DFT results

Crystal & Space group & System & Functional & Result & experimental value \\
\hline
NiB$_4$ & R$\bar{3}$m & (11$\bar{2}$0)-oriented surface, 5.8 Å thick layer & HSE06 & theoretical energy gap 0.0 eV & - \\
ZrPd$_3$Ge$_2$ & Pmc2$_1$ & Ti atom occupying a Zr lattice site (TiZr), 1/4 substitution & r2SCAN & ΔE$_{sub}$ 0.6 eV & - \\
BaSb$_3$ & C2/m & Ge atom occupying a Sb lattice site (GeSb) (3-fold site), 1/24 substitution & PBEsol & ΔE$_{sub}$ 0.3 eV & - \\
CaPd$_2$Sn & Pna2$_1$ & - & r2SCAN & electronic DOS in a window of about ±0.4 eV centered on the Fermi energy 0.439 states/eV per atom & - \\
Hf$_2$Ta$_4$NbC$_7$ & I4mm & - & HSE06 & electronic DOS in a window of about ±0.4 eV centered on the Fermi energy 0.237 states/eV per atom & - \\
YNi$_2$Ga & P6$_3$/mmc & (10$\bar{1}$0)-oriented surface, 10.6 Å thick layer & MACE-MPA-0 (machine-learned potential) & specific surface energy 1.7 J/m2 & - \\
γ′-GaSe & R$\bar{3}$m & sheet, 3 ML & HSE12s & E$_{vac}$ − E$_{VBM}$ 5.8 eV & GaSe (phase not stated): ionisation energy = 5.4 eV \\
Cr & Im-3m & Cu substituting for Cr, 1 in 32 & PBEsol & ΔE$_{sub}$ 1.3 eV & - \\
RbLi2F3 & I4/mmm & (100) surface, 9.6 Å film & HSE06 & theoretical energy gap 7.5 eV & - \\
CaCoNiSi$_2$ & I$\bar{4}$m2 & - & PET-OMat-S (machine-learned potential) & formation energy per atom -0.6 eV per atom & - \\
GdRu$_4$Sn$_6$ & I$\bar{4}$2m & (100)-oriented surface, 10.2 Å thick layer & PBEsol & WF 4.2 eV & - \\
TaWMo2 & P4/mmm & neutral Mo vacancy, 32-atom cell & r2SCAN & electronic DOS in a window of about ±0.4 eV centered on the Fermi energy 0.557 states/eV per atom & - \\
ScTaO$_4$ & P2/m & sheet, number of layers: 1 & PBEsol & E$_{vac}$ − E$_{VBM}$ 8.2 eV & - \\
InGaPSb & Cm & (010)-oriented surface, 6.3 Å thick layer & MS-B86bl & E$_{vac}$ − E$_{VBM}$ 4.9 eV & - \\
Y$_2$C & P$\bar{3}$m1 & (11$\bar{2}$0)-oriented surface, 8.9 Å thick layer & PBEsol & WF 2.9 eV & Y2C (R-3m): work function = 2.9 eV (polycrystal, photoelectron spectroscopy) \\
ZrSnS$_2$Se$_2$ & Pmn2$_1$ & sheet, number of layers: 1 & HSE06+BSE & E$_b$^exc of the direct-exciton ground state 0.671 eV; lowest optically allowed excitonic transition energy 1.054 eV & - \\